Dy2Te5O13 (P-1): calculated and measured properties

Volume: calculated: r²SCAN+rVV10 15.02 Å³/atom | lab: 15.40 Å³/atom (diffraction)